Simulation summary

Task: estimate the LAK result for Ca$_{2}$ZrTiO$_{6}$ (No. 225).
Answer: theoretical band gap 3.10 eV

Task: estimate the rev-vdW-DF2 result for TiPt$_{4}$Te$_{6}$Se$_{4}$ (No. 156).
Answer: mean atomic volume 23.7 Å3/atom

Q: What does DFT (PBEsol) give for wurtzite gallium(III) phosphide (+1.6% (10$\bar{1}$0) biaxial strain)?
A: The mean atomic volume is 21.1 Å3/atom.
As measured, unstrained GaP (F-43m) has a volume of 20.24 Å³/atom (diffraction).

Q: What does DFT (PBEsol) give for Li$_{9}$P$_{2}$N (No. 166) (under biaxial strain of +3% in the (10$\bar{1}$0) plane, other dimensions fixed) (remark: doubtful)?
A: The orientationally averaged electronic relative permittivity ε$_{r}$,∞ is 5.727 and the zero-frequency electronic refractive index (directional average) is 2.393.

Task: estimate the r2SCAN+rVV10 result for Ba$_{2}$PbSnH$_{8}$ (No. 99).
Answer: theoretical band gap 0.20 eV

Q: What does SevenNet-l3i5 (machine-learned potential) give for AlBAs$_{2}$ (No. 160)?
A: The polycrystalline shear modulus in the Voigt-Reuss-Hill approximation is 33.15 GPa, the aggregate Young's modulus Y (VRH) is 86.30 GPa, the elastic stiffness constant C$_{11}$ is 107.1 GPa, the elastic stiffness constant C$_{12}$ is 45.00 GPa, the elastic stiffness constant C$_{13}$ is 48.52 GPa and the elastic stiffness constant C$_{33}$ is 169.5 GPa.

Q: What does DFT (PBEsol) give for In8PAs7 (I-42m)?
A: The theoretical band gap is 0.00 eV.

Q: What does DFT (r2SCAN) give for WSSe (No. 187)?
A: The theoretical minimum direct energy gap is 1.654 eV.
Measurements on WSSe (alloy, P63/mmc) find an optical gap of 1.77 eV (1 layer, micro-photoluminescence peak).

Task: estimate the DFT (PBEsol) result for Pt$_{3}$PdGeSi$_{3}$ (No. 6) (+3% (010) biaxial strain).
Answer: theoretical band gap 0.00 eV

Q: What does DFT (LDA) give for InGaAl2N4 (P3m1)?
A: The formation energy is -1.00 eV/atom.

Q: What does DFT (LDA) give for indium metal (No. 220)?
A: The density of electronic states g(E) within roughly 0.2 eV on either side of the Fermi level is 0.469 states/eV per atom.

Q: What does DFT (r2SCAN) give for CoMnCS (Pmn21)?
A: The theoretical band gap is 0.00 eV.

Q: What does DFT (PBE) give for V2N (P42/mnm) (on the lattice of Ti2N)?
A: The density of electronic states g(E) within roughly 0.2 eV on either side of the Fermi level is 1.115 states/eV per atom, the intraband plasma frequency ω$_{p}$ (isotropic average) is 3.572 eV, the intraband plasma frequency ω$_{p}$ (E ∥ ab) is 3.707 eV, the Drude plasma energy ħω_p along the c axis is 3.288 eV, the mean ρ$_{0}$ × λ over crystal directions is 9.100 10⁻¹⁶ Ω m² and the ρλ perpendicular to the c-axis is 8.790 10⁻¹⁶ Ω m².

Q: What does DFT (PBE) give for clinopyroxene magnesium metagermanate?
A: The hole effective mass m$_{h}$* harmonically averaged over directions is 2.060 m_0.

Task: estimate the PET-OMat-S (machine-learned potential) result for hcp platinum (No. 194).
Answer: structural energy difference ΔE relative to the fcc phase 57.50 meV/atom

Q: What does DFT (PBEsol) give for Al2S3 (Cc)?
A: The mean atomic volume is 21.2 Å3/atom.